## Heusler Cu2MnIn
optB88-vdW results
total magnetic moment per atom: 0.92 Bohr magnetons per atom
observed: saturation moment per atom 1 μB

## ferroelectric strontium bismuth niobate
r2SCAN0 results
unit-cell parameter a: 24.850 Å
unit cell dimension b: 5.540 Å
cell parameter along the c axis: 5.566 Å
observed: a = 25, b = 5.506, c = 5.506 Å (diffraction, on the paper's own axes)

## Fe2Ge3 [P-4c2]
HSEsol results
total magnetic moment per atom: 0.00 Bohr magnetons per atom

## rutile zinc fluoride
PBE0 results
calculated band-gap energy: 6.86 eV
observed: band gap 7.0 eV

## beta-ruthenium tetraphosphide [P-1]
PBE+D3 results
E_form: -0.53 eV per atom

## zirconium silicate [I4_1/amd]
DFT-PBEsol results
static dielectric constant: 12.8
observed: static permittivity 12 (zircon, ceramic, approximate value)

## orthorhombic aluminum tungstate
LAK results
E_form: -2.68 eV per atom

## yttrium gallium garnet (Y3Ga5O12)
DFT-PBE results
optical dielectric constant: 4.18
observed: electronic permittivity 3.72 (garnet)

## hexagonal InGaO3 [P6_3/mmc]
rVV10 results
unit-cell parameter a: 3.381 Å
cell parameter along the c axis: 12.255 Å
observed: a = 3.31, c = 12.039 Å (diffraction)

## Ag2PdO2 [Immm]
SCAN results
volume: 13.6 Å^3/atom
observed: volume 13.56 Å³/atom (diffraction)

## ZnBr2 [I41/acd]
rev-vdW-DF2 results
E_form: -0.88 eV per atom
observed: formation enthalpy -78.6 kcal/mol (298 K)

## A-type praseodymium(III) oxide
MS2 results
remark: 4f levels left out
calculated band-gap energy: 3.96 eV
observed: band gap 3.8 eV (hexagonal)

## cubic double perovskite barium magnesium tungstate
RPBE results
highest Γ-point phonon frequency including LO-TO splitting: 760 cm⁻¹

## rhombohedral indium monoselenide
HSEsol results
E_form: -0.62 eV per atom
observed: formation enthalpy -118 kJ/mol (at 298 K)

## yellow-phase cesium tin iodide
vdW-DF2 results
E_form: -1.06 eV per atom

## PdIn [Pm-3m]
B3LYP results
E_form: -0.57 eV per atom
observed: formation enthalpy -122.8 kJ/mol (powder, 320 K, liquid-tin solution calorimetry)

## rubidium [Im-3m]
r2SCAN+rVV10 results
volume: 91.8 Å^3/atom
observed: volume 88.56 Å³/atom (90 K, diffraction)

## KV4O10 [Cmcm]
revTPSS results
spin magnetic moment μS on the vanadium atom: 0.22 Bohr magnetons

## argyrodite Ag8GeS6
r2SCANh results
E_form: -0.26 eV per atom
observed: formation enthalpy -288 kJ/mol (at 298 K, by electromotive force measurements)

## cubic gadolinia
HSEsol results
unit-cell parameter a: 10.716 Å
observed: a = 10.817 Å (bixbyite)

## D022 VAl3 [I4/mmm]
DFT (LDA) results
unit-cell parameter a: 3.702 Å
cell parameter along the c axis: 8.178 Å
observed: a = 3.78, c = 8.321 Å (D022)

## cubic cadmium fluoride
DFT-r2SCAN results
highest Γ-point phonon frequency including LO-TO splitting: 388 cm⁻¹
zone-centre longitudinal optic mode frequency: 388 cm⁻¹
observed: zone-centre LO phonon 381 cm⁻¹ (fluorite, far-IR reflectance)

## NaB15 [Imma]
DFT-HSE06 results
calculated band-gap energy: 0.48 eV

## cadmium chloride [R-3m]
DFT-r2SCAN results
volume: 26.4 Å^3/atom
observed: volume 24.94 Å³/atom (diffraction)